We ran SCAN on rock-salt VN (Fm-3m) and found that its volume is 8.7 Å³/atom. As measured, it has a volume of 8.77 Å³/atom (diffraction). When InGaScAlO6 (R3) (+1.5% [0001] uniaxial strain) is calculated with GGA-PBE, the volume is 11.0 Å³/atom. When Ni3Au3Sn2 (R-3m) (-1.5% equibiaxial strain in (11-20)) is calculated with GGA-PBEsol, the volume is 15.7 Å³/atom. When NbSi6C5Ge2 (R3m) is calculated with GGA-PBEsol, the volume is 13.2 Å³/atom. When TiSnS4 (Imma) (+2% [100] uniaxial strain) is calculated with PET-OMAD-S (machine-learned potential), the volume is 21.3 Å³/atom. When beta-Ga2O3 (C2/m) (+3% biaxial strain in the (001) plane) is calculated with PBE+D3(BJ), the volume is 11.4 Å³/atom. As measured, unstrained Ga2O3 (C2/m) has a volume of 10.44 Å³/atom (273 K, diffraction). When PtCdS2 (P4/mmm) is calculated with GGA-PBE, the volume is 18.2 Å³/atom. We ran MACE-MPA-0 (machine-learned potential) on Ta2O5 (Pbam) (remark: doubtful: it relaxed to a cell whose proportions differ from the given one's by over 8%) and found that its volume is 17.4 Å³/atom. In the lab, Ta2O5 (Pmmm) shows a volume of 12.73 Å³/atom (diffraction). When Hf2TiNbO8 (Cm) is calculated with GGA-PBEsol, the volume is 13.5 Å³/atom. We ran GGA-PBE on PdSnSb2 (R3m) and found that its volume is 32.1 Å³/atom. When rhombohedral WS2 (+2% equibiaxial strain in (10-10)) is calculated with PBE+D3(BJ), the volume is 18.0 Å³/atom. In experiments on unstrained WS2 (R3m), the volume is 17.74 Å³/atom (diffraction). We ran PET-OMat-S (machine-learned potential) on LaIr3GeSi (P6/mmm) (-3% equibiaxial strain in (0001)) and found that its volume is 16.8 Å³/atom. We ran PBE+D3(BJ) on TaSn2S4Se2 (P3m1) and found that its volume is 22.1 Å³/atom. We ran r2SCAN+D3(BJ) on orthorhombic SiSe2 (Ibam) (+1% equibiaxial strain in (100)) and found that its volume is 28.4 Å³/atom. As measured, unstrained SiSe2 (Ibam) has a volume of 28.28 Å³/atom (diffraction). We ran MACE-MPA-0 (machine-learned potential) on HfZr2TiO8 (I-42m) and found that its volume is 11.4 Å³/atom. We ran GGA-PBEsol on TiSnSi2O8 (P3) (P = 4 GPa) and found that its volume is 17.1 Å³/atom. When Sr2AgCrO4 (P4/mmm) is calculated with GGA-PBEsol (remark: not the ground state), the volume is 14.0 Å³/atom. When WMo3S2Se6 (Cm) (-3% biaxial strain in the (100) plane) is calculated with GFN1-xTB (tight binding) (remark: doubtful: it relaxed to a cell whose proportions differ from the given one's by over 8%), the volume is 18.2 Å³/atom. We ran PET-OMat-S (machine-learned potential) on Li3CuNi3O8 (R-3m) and found that its volume is 9.4 Å³/atom. When Ca2ScTaO6 (Pmm2) is calculated with MACE-MPA-0 (machine-learned potential), the volume is 13.6 Å³/atom. When PtNiGeSi (Pmn21) is calculated with GGA-PBEsol, the volume is 14.1 Å³/atom. When In2NAs (R3m) is calculated with SevenNet-l3i5 (machine-learned potential), the volume is 21.8 Å³/atom. We ran GGA-PBEsol on AlN and found that its volume is 10.5 Å³/atom. When it is measured, the volume is 10.43 Å³/atom (diffraction). We ran GGA-PBE on Fe2Co3 (I4/mmm) and found that its volume is 11.4 Å³/atom.